Ru2Al3 (I4/mmm) (ε_biax = -1.5% in the (110) plane) was studied in HSE06 hybrid DFT, where its theoretical band-gap energy equals 0.00 eV. When SrTe (Fm-3m) at ambient pressure is measured, the smallest direct gap is 3.6 eV (optical spectroscopy). SrTe (strontium telluride) (P63/mmc) (P = 1.5 GPa) was studied in HSE06 hybrid DFT, where its theoretical band-gap energy equals 2.54 eV. When Sr2VO4 (I4/mmm) is measured, the band gap is 0.2 eV (film, optical conductivity). Within mBEEF, alpha-Sr2VO4 (I4/mmm) (ε_biax = +1.6% in the (100) plane) is found to have a theoretical band-gap energy of 0.00 eV. Within B3PW91, In3P2Sb (P3m1) (remark: doubtful: the run may have ended in a false, metastable or unconverged electronic or spin state) is found to have a theoretical band-gap energy of 0.26 eV.